Simulation summary

compound; symmetry; method; formation energy [eV/atom]; experimental value
Ho2Th2SiSe3; P4/mmm; DFT (r2SCAN); -1.63; -
KBiHfS₄; Pmma; DFT (r2SCAN); -1.31; -
EuAsO₂I; Cmcm; DFT (r2SCAN); -1.86; -
AgMo₂F₁₄; P-1; r²SCAN+U; -2.30; -
La₆OsGa₂; Immm; DFT (r2SCAN); -0.36; -
Pd6Sn2Sb; P-62m; DFT (r2SCAN); -0.50; -
rock-salt LiBr; Fm-3m; DFT (r2SCAN); -1.74; formation enthalpy = -350.2 kJ/mol (298 K, thermochemical tables)
Ca₂Rh₃As; R-3m; r²SCAN+rVV10; -0.73; -
K₂NiO₃; Cmcm; r²SCAN+U; -1.16; -
SrIr₂Ge₂; I4/mmm; DFT (r2SCAN); -0.72; -
Na₂CuFeO₄; C2/m; PBE+U; -1.42; -
KNaV₂N₄; I-4; r²SCAN+rVV10; -0.92; -
tetragonal YOCl; P4/nmm; r²SCAN+rVV10; -3.50; formation enthalpy = -1005 kJ/mol (powder, 298 K, solution calorimetry in 4 N HCl)
Cr₃O₈; Pnnm; r²SCAN+U; -1.65; -
LiLu2NbO6; Pmn21; DFT (r2SCAN); -3.33; -
Pd₃TeO₆; P-3m1; HSE06+D3; -0.54; -
CoIBr; Cc; r²SCAN+U+rVV10; -0.44; -
AcTe2S; Cmcm; rev-vdW-DF2; -1.37; -
Tl₂MnTe₂; Ibam; r²SCAN+rVV10; -0.42; -
glaserite-type K₃NaCr₂O₈; -; DFT (r2SCAN); -2.14; -
CuRu₂O₆; P4₂/mnm; DFT (r2SCAN); -1.00; -
BiI₃; Pm-3m; DFT-PBE; 0.27; BiI3 (R-3): formation enthalpy = -151 kJ/mol (298 K)
InI₃; Pmmn; r²SCAN+rVV10; -0.56; InI3 (P21/c): formation enthalpy = -238 kJ/mol, or -0.6167 eV/atom (298 K)
Ca2LaF7; I4/mmm; DFT (r2SCAN); -4.30; -